DFT results

Formula & Space group & Case & expt. & Theory & Remark & Result \\
\hline
MgTaI4 & R-3m & - & - & SCAN+rVV10 & doubtful: a missing or small moment may come from starting with too little spin, or none & density of states within about 0.2 eV of the Fermi level 0.367 states/eV per atom \\
Cu2ZnSnS3Se & P1 & +1% uniaxial strain along [010] & - & GW (G₀W₀@HSE06) & - & calculated smallest direct gap 1.000 eV \\
Mg2 Pd1 Pt1 Si4 Sr2 & C222, orthorhombic & biaxially strained by +0.75% in the (100) plane & - & LDA & - & volume 18.9 Å³ per atom \\
Cu5 Sn1 & P2/m, monoclinic & - & - & HSE12s+SOC & - & volume 13.7 Å³ per atom \\
Au1 Pd2 Zn3 & P4/mmm, tetragonal & at 5 GPa & - & AM05 & - & calculated band gap 0.00 eV \\
Mo2 P3 & P-6m2, hexagonal & biaxially strained by +0.75% in the (0001) plane & - & HSE06 & - & volume 15.4 Å³ per atom \\
Au1 Rh1 Se2 & R-3m, rhombohedral & - & - & r2SCAN & - & volume 22.0 Å³ per atom \\
ordered AlTe₀.₅Se₀.₅At & P-1, triclinic & - & - & r2SCAN+D3(BJ) & - & volume 36.2 Å³ per atom \\
MgCdHgZnTe4 & Pm & - & - & PBEsol & - & calculated band gap 0.70 eV \\
InAl2PBi2 & P3m1 & - & - & PET-MAD-S 1.6 (machine-learned potential) & - & shear modulus (Hill average) 23.78 GPa; Young's modulus (Hill average) 61.39 GPa; elastic constant C11 78.14 GPa; elastic constant C12 31.88 GPa; elastic constant C13 30.99 GPa; elastic constant C33 97.94 GPa \\
B4 MgSe & - & biaxially strained by +2% in the (0001) plane & unstrained MgSe (hexagonal, P63mc): a = 4.145, c = 6.723 Å; unstrained MgSe (phase not stated): density = 4.21 g/cm³ & r2SCAN & - & lattice constant a 4.307 Å; lattice constant c 6.686 Å; density 3.194 g/cm³; mean distance to the nearest neighbour 2.587 Å; shortest distance from Se to its first shell of neighbours 2.587 Å; longest distance from Se to its first shell of neighbours 2.599 Å \\
Ni1 Rh1 Zn4 & I4/mmm, tetragonal & - & - & optB86b-vdW & - & volume 15.9 Å³ per atom \\
Ag2 Bi1 Ni3 & P-6m2, hexagonal & same cell size and shape as Ni₃In₂Bi & - & r2SCAN & - & lowest optical phonon at the zone centre (negative if imaginary) 38.68 cm⁻¹ \\
Br6 K1 Na1 Te1 & P312, trigonal & - & - & rMS-RPBEl & - & volume 42.7 Å³ per atom \\
CaF2-type CoSi₂ & - & - & CoSi2 (Fm-3m): bulk modulus = 158 GPa (298 K, 660 Å film on Si(100), from fitted C11 and C12, Brillouin scattering) & PBEsol & - & bulk modulus 196 GPa \\
As1 I1 Te1 & P6₃mc, hexagonal & - & - & r2SCAN+D3(BJ) & - & formation energy -0.24 eV per atom \\
Fr2MoAgI6 & Fm-3m & - & - & HSE06 & without LO-TO splitting & highest zone-center phonon 173 cm⁻¹ \\
Al2 C2 Ca1 & P-3m1, trigonal & - & - & MN12-SX & - & calculated band gap 1.72 eV \\
InB4P5 & Imm2 & - & - & SevenNet-0 (machine-learned potential) & without LO-TO splitting & highest zone-center phonon 646 cm⁻¹ \\
Hf1 S2 Se2 Te1 & P-1, triclinic & - & - & SevenNet-l3i5+D3(BJ) (machine-learned potential) & - & shear modulus (Hill average) 17.11 GPa; Young's modulus (Hill average) 43.56 GPa; highest zone-centre vibration of the computed cell 307.1 cm⁻¹; energy of mixing from HfTeSe4 and HfTeS4 in the C2/m structure 4.341 meV/atom; Poisson's ratio (Hill average) 0.273 \\
Ag2 F4 Zn1 & I-4, tetragonal & - & - & PBEsol & doubtful & hole mass (harmonic mean over directions) 5.460 m_e \\
Na3Ca3AsSb2 & P-62m & - & - & PBEsol & - & lowest optical phonon at the zone centre (negative if imaginary) 74.59 cm⁻¹ \\
Rb2LiIrBr6 & P-3m1 & -2.4% biaxial strain in the (11-20) plane & - & PBEsol & without LO-TO splitting & highest zone-center phonon 293 cm⁻¹ \\
hcp Al & P6₃/mmc, hexagonal & -0.8% uniaxial deformation along [0001] & - & vdW-DF3-opt1 & - & density of states within about 0.2 eV of the Fermi level 0.410 states/eV per atom; mean Fermi velocity 15.30 10⁵ m/s; energy relative to the unstrained cell 0.276 meV/atom; uniaxial stress, positive in tension -0.806 GPa \\
Au2 Ga1 Y2 & Cmmm, orthorhombic & - & - & r2SCAN & - & formation energy -0.83 eV per atom \\
LiScAgGa & I-4m2 & - & - & MACE-MPA-0 (machine-learned potential) & - & highest zone-centre vibration of the computed cell 372.6 cm⁻¹ \\
CaSnS2 & P4/mmm & - & - & PBEsol & - & elastic constant C44 18.78 GPa; Poisson's ratio (Hill average) 0.273; longitudinal speed of sound in a polycrystal 5.149 km/s; transverse speed of sound in a polycrystal 2.879 km/s; elastic Debye temperature 334.8 K \\
Cu2SnS3 & Imm2 & at 6 GPa & Cu2SnS3 (Cc) at ambient pressure: volume = 20.11 Å³/atom (diffraction) & PET-OMAD-S (machine-learned potential) & - & volume 18.2 Å³ per atom \\
Al3 As4 Ga1 In2 P2 & Cm, monoclinic & at 3 GPa & - & LDA & - & volume 22.3 Å³ per atom \\
AsF4 & P1 & at 4.5 GPa & - & evGW0@r2SCAN & - & calculated band gap 8.47 eV \\
Mg4HgSeTe4 & Imm2 & - & - & PET-OMAD-S (machine-learned potential) & - & elastic Debye temperature 157.2 K \\
Au7 Si1 & Fm-3m, cubic & - & - & r2SCAN & without LO-TO splitting & highest zone-center phonon 152 cm⁻¹ \\